When cubic V6CoGe in Pm-3 is calculated with r²SCAN, the bulk modulus is 197 GPa.
Experiment gives Bi2O3 (P21/c) a bulk modulus of 85.4 GPa (alpha, monoclinic, powder, 300 K, high-pressure synchrotron XRD). We ran r²SCAN on alpha-bismuth(III) oxide and found that its bulk modulus is 54 GPa.
We ran r²SCAN on Mg3Se2S in P-3m1 and found that its bulk modulus is 70 GPa.
We ran r2SCAN+rVV10 on La4SiTe3 in I4/mmm and found that its bulk modulus is 60 GPa.
We ran r2SCAN+U on tetragonal CrZrSbO6 in P42nm and found that its bulk modulus is 213 GPa.
When monoclinic Li7VAs4 in C2/c is calculated with r²SCAN, the bulk modulus is 39 GPa.
When YInSe2 in R-3m is calculated with r²SCAN, the bulk modulus is 41 GPa.
When cubic Ti3NbN4 in Pm-3m is calculated with r²SCAN, the bulk modulus is 304 GPa.
We ran r²SCAN on orthorhombic Y4CoGa3 in Pmm2 and found that its bulk modulus is 68 GPa.
We ran r²SCAN on hexagonal Hf4PbC3 in P63/mmc and found that its bulk modulus is 176 GPa.
When Sr8Ga7 in P213 is calculated with r²SCAN, the bulk modulus is 31 GPa.
When B20 RuGe is calculated with r2SCAN+rVV10, the bulk modulus is 195 GPa.
We ran r2SCAN+rVV10 on Pb31SnSe32 in Pm-3m and found that its bulk modulus is 54 GPa.
When trigonal ordered Cs0.5Na2.5As in P3m1 is calculated with r2SCAN+rVV10, the bulk modulus is 17 GPa.
We ran r2SCAN+rVV10 on trigonal BaMg5Sb4 in P-3m1 and found that its bulk modulus is 44 GPa.
We ran r²SCAN on orthorhombic YPd2Ge in Pnma and found that its bulk modulus is 127 GPa.